Computed values

Formula; Space group; Case; Theory; Result; measured
ZrHfSi2O8; Immm; -; LAK; cell volume per atom 10 A^3/atom; -
LaTe2I2; -; free-standing 2D crystal; GGA-PBEsol; heat of formation -1.1 eV atom⁻¹; -
fluorite-type SrCl2; Fm-3m; started as Pbcn; PBE+D3(BJ); cell volume per atom 28 A^3/atom; volume 28.23 Å³/atom (diffraction)
Sn2La3Ca3; Pmmm; under biaxial strain of -3% in the (001) plane; GGA-PBEsol; cell volume per atom 29 A^3/atom; -